{"compound": "ZnTe", "method": "BEEF-vdW", "compressional wave velocity vp [km/s]": 3.57, "transverse elastic wave velocity [km/s]": 1.99, "Debye characteristic temperature [K]": 210, "measured": "longitudinal speed of sound 3.8 km/s (298 K), Debye temperature 223 K (zincblende, from elastic constants, low-temperature limit)"}
{"compound": "EuIn2As2", "space_group": "P63/mmc", "method": "LDA", "compressional wave velocity vp [km/s]": 3.75, "transverse elastic wave velocity [km/s]": 2.08, "Debye characteristic temperature [K]": 233}
{"compound": "211 MAX phase Nb2AlC", "method": "LDA", "compressional wave velocity vp [km/s]": 7.35, "transverse elastic wave velocity [km/s]": 4.34, "Debye characteristic temperature [K]": 591, "measured": "longitudinal speed of sound 7165 m/s (211 MAX phase), transverse speed of sound 4.306 km/s (polycrystal, ultrasonic speeds of sound), Debye temperature 577 K (polycrystal, from elastic constants, ultrasonic speeds of sound)"}
{"compound": "Ba4Ag3Ge20", "space_group": "Pm-3n", "method": "r2SCAN+D3", "compressional wave velocity vp [km/s]": 4.06, "transverse elastic wave velocity [km/s]": 2.14, "Debye characteristic temperature [K]": 248, "measured": "Debye temperature 240 K (type-I clathrate, diffraction, single-crystal XRD ADPs)"}
{"compound": "chalcopyrite CdGeAs2", "space_group": "I-42d", "method": "vdW-DF-cx", "compressional wave velocity vp [km/s]": 4.16, "transverse elastic wave velocity [km/s]": 2.23, "Debye characteristic temperature [K]": 251, "measured": "longitudinal speed of sound 3.78 km/s, Debye temperature 241 K (chalcopyrite, calorimetric, 0 K value, low-temperature specific heat)"}
{"compound": "rock-salt KCl", "space_group": "Fm-3m", "method": "optB86b-vdW", "compressional wave velocity vp [km/s]": 4.07, "transverse elastic wave velocity [km/s]": 2.27, "Debye characteristic temperature [K]": 230, "measured": "longitudinal speed of sound 3.929 km/s (rock salt, single crystal, 298 K, Hill average of single-crystal elastic constants, ultrasonic pulse), transverse speed of sound 2.175 km/s (295 K, Voigt-Reuss-Hill average of measured elastic constants), Debye temperature 240 K (single crystal, from elastic constants, from sound velocities)"}
{"compound": "gamma-LiAlO2", "method": "PBE", "compressional wave velocity vp [km/s]": 7.97, "transverse elastic wave velocity [km/s]": 4.52, "Debye characteristic temperature [K]": 676, "measured": "LiAlO2 (phase not stated): Debye temperature 676 K (calorimetric, low-temperature heat capacity)"}
{"compound": "bcc Fe", "method": "revPBE+D3", "compressional wave velocity vp [km/s]": 6.42, "transverse elastic wave velocity [km/s]": 3.47, "Debye characteristic temperature [K]": 515, "measured": "longitudinal speed of sound 5.95 km/s (polycrystal, 295 K), transverse speed of sound 3.26 km/s, Debye temperature 453 K (calorimetric, fit to whole heat capacity curve)"}